DFT results

PBE predicts that HfTaO4 in R-3m has a formation energy of -2.87 eV per atom.

PBE gives ordered Sc0.5Ga0.5N in P4/mmm a bulk modulus of 190 GPa.

rev-vdW-DF2 gives ordered Nb0.5Ta0.5SeTe in P-6m2 a density of 7.826 g/cm³, a mean distance to the nearest neighbour of 2.709 Å, a lattice constant a of 3.528 Å, a lattice constant c of 13.53 Å and a mean distance from the Nb site to its 6 nearest neighbours of 2.793 Å.

rev-vdW-DF2 predicts that cinnabar (HgS) in P3221 has an elastic constant C44 of 18.37 GPa and a Poisson's ratio (Hill average) of 0.249. When HgS (P3221) is measured, the C44 is 21.4 GPa (cinnabar, single crystal).

PBEsol gives TiS in P-6m2 (uniaxial strain ε = +1% along [0001]) a lowest optical phonon at the zone centre (negative if imaginary) of 336.6 cm⁻¹.

PBEsol gives calcite-type ScBO3 an elastic constant C33 of 203.3 GPa, an elastic constant C44 of 78.05 GPa, a Poisson's ratio (Hill average) of 0.297, a longitudinal speed of sound in a polycrystal of 8.999 km/s, a transverse speed of sound in a polycrystal of 4.833 km/s and an elastic Debye temperature of 746.4 K.

HSEsol gives ordered Cd0.75Zn0.25S0.75Se0.25 in R3m a theoretical band gap of 2.06 eV.

PBEsol predicts that YCd4SbO4 in P4/mmm has a volume of 17.4 Å³ per atom.

PBE gives ordered Ge1.5Si1.5N4 in C2 (biaxially strained by +2% in the (010) plane) a mean in-plane stress, positive in tension of 6.222 GPa.

r²SCAN gives Ba3NAs in Pm-3m a lattice constant a of 5.413 Å, a density of 5.245 g/cm³, a mean distance to the nearest neighbour of 2.931 Å, a shortest distance from As to its first shell of neighbours of 3.827 Å and a longest distance from As to its first shell of neighbours of 3.827 Å.

PBE gives Hf2PtNiGe2 in P-4m2 (+1% biaxial strain in the (001) plane) (remark: without LO-TO splitting) a highest zone-center phonon frequency of 226 cm⁻¹.

MACE-MPA-0 (machine-learned potential) gives Ba2FeWO6 in Fm-3m a volume of 14.4 Å³ per atom. As measured, it has a volume of 13.46 Å³/atom (diffraction).

r²SCAN predicts that Ga5AlP6 in C222 ((001) in-plane biaxial strain of +2.4%, no out-of-plane cell relaxation) has a theoretical band gap of 1.73 eV.

PBE predicts that Mo6Co6B in Fd-3m has a largest spin moment on one atom of 0.220 μB.

PBEsol predicts that B1 MnO (remark: not the ground state) has a density of states within about 0.2 eV of the Fermi level of 0.524 states/eV per atom, a mean Fermi velocity of 4.391 10⁵ m/s, a spin polarisation near the Fermi level of 30.03 % and a largest spin moment on one atom of 4.130 μB. Experiment gives MnO (Fm-3m) an ordered moment of 4.58 μB (for Mn).

PBE gives a sheet of SnP2S6 (+2% in-plane biaxial strain) an ionization potential of 6.45 eV.